DFT results

crystal	space group	system	functional	remark	result	experiment
intermetallic AuIn	P3m1, #156	-2% isotropic strain within the (0001) plane	PBE	-	density of electronic states g(E) within roughly 0.4 eV on either side of the Fermi level 0.338 states/eV per atom; elastic strain energy 2.207 meV per atom; mean in-plane stress σ∥ (positive = tensile) -0.783 GPa	-
TaNbAsP	Imm2, #44	-0.75% isotropic strain within the (001) plane	vdW-DF	doubtful: the average over energy may be far from the value at the Fermi level itself, and can even change the other way	density of electronic states g(E) within roughly 0.2 eV on either side of the Fermi level 0.162 states/eV per atom	-
SiC	P63/mmc	-	PET-OMAD-S (machine-learned potential)	-	relative total energy (P3m1 phase taken as zero) 725.0 meV per atom	-
Co	Fm-3m, #225	ferromagnetic	r2SCAN	-	density of electronic states g(E) within roughly 0.4 eV on either side of the Fermi level 0.746 states/eV per atom; spin polarisation in the vicinity of the Fermi level -66.74 %; largest on-site spin moment 1.914 Bohr magnetons	Co (cubic close-packed (fcc), nanocrystalline, Fm-3m): ordered moment 1.8 μB (film, 21.6 nm, for Co, 300 K, SQUID magnetometry)
Bi-V	-	-	PBEsol	-	bulk modulus B0 60 GPa	Bi (R-3m): bulk modulus 33 GPa (298 K)
CdZnSeTe	I-4m2, #119	-	HSE06@PBE	-	calculated E_gap 1.0 eV	-
Al₂GaBNSb₃	Amm2, #38	-	PBEsol	-	D_calc 5.089 g/cm^3; nearest-neighbor distance averaged over all atoms 2.103 Å; a-axis length 3.755 Å; lattice parameter b 7.871 Å; cell parameter along the c axis 11.34 Å; first-shell ⟨d⟩ at the Sb site 2.258 Å	-
ScNbO4	P21	on the lattice of YNbO4	PBEsol	-	G_Hill 62.12 GPa; VRH Young's modulus 155.5 GPa; Hill-averaged Poisson ratio 0.251; isotropic aggregate VP 6.277 km/s; transverse sound velocity vt of the polycrystalline aggregate 3.618 km/s	-